First-principles data

HfSi2O6 (C222, orthorhombic); DFT-PBEsol; average volume per atom 17 Å3/atom
Ge5Si3 (P3m1), +3.6% uniaxial strain along [1-100], other dimensions held; DFT-r2SCAN (remark: doubtful: the gap is so narrow that the bands may be crossed or inverted); computed smallest direct gap 0.120 eV
ordered BaGeSe1.5Te1.5 (Cm, monoclinic); PET-OMat-S (machine-learned potential); minimum optical phonon frequency ω_min at the Γ point (imaginary modes negative) -46.97 1/cm
AuScTe2 (R3m); PW91; D(E) averaged from about 0.2 eV below to about 0.2 eV above E_F 0.432 states/eV per atom; Fermi velocity averaged over the Fermi surface 2.393 10⁵ m/s
tungsten rhenium selenide (WReSe4) (P-6m2, hexagonal); PBE+D3(BJ) (remark: doubtful); largest single-site spin moment (m_max) 0.328 μB
Pt12ZnAl3 (P4/mmm); DFT-PBE; ρ 17.14 g cm⁻³; average distance from each atom to its closest neighbor 2.754 Å; a-axis lattice constant 3.921 Å; c-axis length 15.68 Å; mean distance between the platinum site and the 12 closest atoms 2.772 Å
Tl2MnGeTe4 (I-42m), -1.2% biaxial strain in the (001) plane; DFT-PBEsol; average volume per atom 29 Å3/atom; vs lab value: unstrained Tl2MnGeTe4 (I-42m): volume = 30.70 Å³/atom (175 K, diffraction)
intermetallic FeCoPd (I4mm, tetragonal); LAK; D(E) averaged from about 0.2 eV below to about 0.2 eV above E_F 0.570 states/eV per atom; Fermi velocity averaged over the Fermi surface 4.129 10⁵ m/s; spin polarisation near the Fermi level -62.19 %; largest single-site spin moment (m_max) 3.165 μB
marcasite-type RuP2 (Pnnm, orthorhombic); DFT-PBEsol; computed smallest direct gap 0.961 eV
iron lanthanum bismuth oxide (FeLa2BiO6) (R-3, rhombohedral); MACE-MPA-0 (machine-learned potential); elastic stiffness constant C44 23.82 GPa; Poisson's ratio ν_H in the Hill approximation 0.339; aggregate compressional wave velocity V_P 4.406 km/s; transverse acoustic velocity v_T in polycrystalline form 2.177 km/s; θ_D from the mean sound velocity 296.0 K
ZrPtGe (F-43m); DFT (LDA); minimum optical phonon frequency ω_min at the Γ point (imaginary modes negative) 181.3 1/cm
thallium gallium arsenide (TlGaAs2) (P4/mmm, tetragonal); PET-MAD-S 1.6 (machine-learned potential); heat of formation 0.1 eV per atom
titanium palladium silicide (Ti3PdSi4) (Pm, monoclinic); DFT (LDA); D(E) averaged from about 0.2 eV below to about 0.2 eV above E_F 0.682 states/eV per atom
SbBN2 (P-62m, hexagonal); r2SCAN+rVV10; D(E) averaged from about 0.4 eV below to about 0.4 eV above E_F 0.358 states/eV per atom
intermetallic TaNb2Bi3 (Cm, monoclinic); DFT-r2SCAN; average volume per atom 23 Å3/atom
ordered GeS0.375Se0.25Te0.375 (C2/m, monoclinic); DFT-PBEsol; computed E_gap 0.0 eV
intermetallic CrFeBi2 (P-3m1, trigonal); optB88-vdW; D(E) averaged from about 0.2 eV below to about 0.2 eV above E_F 1.286 states/eV per atom; Fermi velocity averaged over the Fermi surface 2.638 10⁵ m/s; spin polarisation near the Fermi level -43.17 %; largest single-site spin moment (m_max) 2.872 μB
wurtzite Si0.5Ge0.5 (P6_3mc, hexagonal); GFN1-xTB (tight binding); minimum optical phonon frequency ω_min at the Γ point (imaginary modes negative) 62.38 1/cm
Al3As2Sb (P3m1, trigonal); DFT-PBE; elastic stiffness constant C13 29.98 GPa; elastic stiffness constant C33 122.0 GPa; elastic stiffness constant C44 30.89 GPa; Poisson's ratio ν_H in the Hill approximation 0.254; Vickers hardness predicted by an empirical model 5.295 GPa; aggregate compressional wave velocity V_P 5.290 km/s
gallium telluride (GaTe), two-dimensional (2D) nanosheet, +1.5% biaxial strain in its plane; HSE06@PBE; E_vac − E_CBM 3.5 eV
lithium nickel manganese oxide (Li2NiMn3O8) (R-3m, rhombohedral), -1% biaxial strain in the (0001) plane; DFT-HSE06 (remark: not the ground state; doubtful: it includes the strain energy of another functional's geometry); E(ε) − E(0) -2.618 meV atom⁻¹
Ga3Al3As5Sb (P3m1, trigonal); GFN1-xTB (tight binding) (remark: without LO-TO splitting); highest phonon wavenumber at q = 0 (without LO–TO splitting) 350 1/cm
β-GaSe (P63/mmc), +1.6% biaxial strain in the (0001) plane; PBE+D3(BJ); minimum optical phonon frequency ω_min at the Γ point (imaginary modes negative) 15.73 1/cm
ordered K0.5Na0.5H (P4/mmm, tetragonal); RPBE+D3; average volume per atom 20 Å3/atom
anti-CdCl2-type Cs2O (R-3m, rhombohedral), at 2 GPa; HSE06@PBE; computed E_gap 2.9 eV; vs lab value: Cs2O (R-3m): band gap = 2.0 eV (n-type)
ordered Hf0.25Zr0.5Ti0.25N (C2/m, monoclinic); SCAN (remark: doubtful: it includes the strain energy of another functional's geometry); heat of formation -2.0 eV per atom
rock-salt YN (Fm-3m); MACE-MPA-0 (machine-learned potential); modulus of rigidity (Hill average) 120.8 GPa; Young's modulus (Voigt–Reuss–Hill average) 288.7 GPa; elastic stiffness constant C11 306.7 GPa; elastic stiffness constant C12 83.54 GPa; elastic stiffness constant C44 127.3 GPa
ordered K0.5Li0.5AuS (Amm2, orthorhombic), +1.6% biaxial strain in the (001) plane, other dimensions held; HSE06@PBE; computed E_gap 2.7 eV
Ba2HgB2O6 (R-3m); DFT-PBEsol; heat of formation -2.3 eV per atom
KCuH2O2 (C2), at 2.5 GPa; DFT-HSE06; computed smallest direct gap 4.692 eV
intermetallic In3AuSn (Cm, monoclinic), -3% uniaxial strain along [010], other dimensions held; DFT-PBE; average distance from each atom to its closest neighbor 2.951 Å; smallest first-neighbour distance of indium 2.822 Å; longest In–neighbour distance in the first coordination sphere 3.223 Å
strontium tin oxide (SrSnO3) (Pm-3m, cubic), on the lattice of SrTiO3; DFT-PBEsol (remark: without LO-TO splitting); highest phonon wavenumber at q = 0 (without LO–TO splitting) 886 1/cm